| formula | space group | case | method | remark | volume [Å³/atom] | lab value |
|---|---|---|---|---|---|---|
| RhFeSc | Imma, No. 74 | -1.5% biaxial strain in the (001) plane | PET-OMat-S (machine-learned potential) | - | 15.2 | - |
| GeSc2STe3 | Imm2, No. 44 | - | SevenNet-0 (machine-learned potential) | doubtful: it relaxed to a cell whose proportions differ from the given one's by over 8% | 28.2 | - |
| LiInS2 | Pna21 | - | SevenNet-l3i5 (machine-learned potential) | - | 23.6 | volume = 22.43 Å³/atom (diffraction) |
| CoMoSi | F-43m, No. 216 | - | PBEsol | - | 13.8 | - |
| ZnMg3O4 | P-43m, No. 215 | -1.5% biaxial strain in the (001) plane | PBE+D3(BJ) | - | 12.1 | - |
| AlGaAsSb | R3m, No. 160 | - | r²SCAN+D3(BJ) | - | 25.4 | - |
| Cu (copper) | Fm-3m, No. 225 | - | EAM (force field) | - | 11.8 | volume = 11.81 Å³/atom (diffraction) |
| CsCl-type rhodium aluminide | - | - | PET-MAD-S 1.6 (machine-learned potential) | - | 13.2 | - |